- silicon (Ia$\bar{3}$): HSE06 hybrid DFT V/N 18 Å³/atom; vs expt.: volume = 18.26 Å³/atom (diffraction)
- intermetallic TaRhNi$_{2}$ (I4/mmm): r2SCAN meta-GGA unit cell dimension a 3.698 Å, lattice constant c 7.536 Å, crystal density 12.93 g/cm^3, mean nearest-neighbour distance 2.615 Å
- intermetallic Au$_{4}$Ag (C2/m): HSE06 hybrid DFT V/N 18 Å³/atom
- KAsF$_{4}$ (C2), biaxial ε$_{∥}$ = +1.5%, (001) plane: HISS theoretical band-gap energy 7.0 eV